Task: estimate the HSE06 hybrid DFT result for ScYN2 (P3m1, No. 156).
Answer: calculated E_gap 2.22 eV

Q: What does HSE06@PBE give for wurtzite AlN (P63mc) (+2% biaxial strain in the (0001) plane, other dimensions held)?
A: The calculated E_gap is 5.04 eV.
Experimentally, unstrained AlN (wurtzite, P63mc) has a band gap of 6.2 eV (298 K).

Task: estimate the HSE06@PBE result for NaI (Fm-3m) (at 1.5 GPa).
Answer: calculated E_gap 4.90 eV
As measured, NaI (Fm-3m) at ambient pressure has a band gap of 5.89 eV.

Q: What does r2SCAN+D3(BJ) give for InGaAlP3 (P3m1) (+2.4% uniaxial strain along [0001])?
A: The calculated E_gap is 1.52 eV.

Q: What does WC give for AuCu3-type Sn3La?
A: The calculated E_gap is 0.00 eV.
Experimentally, it has a band gap of 0 eV (a metal, no gap).

Q: What does rSCAN give for NiSi3P4 (I-42m)?
A: The calculated E_gap is 0.44 eV.

Task: estimate the HSE06@PBE result for K4Br3F (Pm-3m, No. 221).
Answer: calculated E_gap 5.91 eV

Q: What does HSE06@PBE give for cubic SrCl2?
A: The calculated E_gap is 6.71 eV.
In the lab, SrCl2 (Fm-3m) shows a band gap of 7.5 eV (Cl K and L2).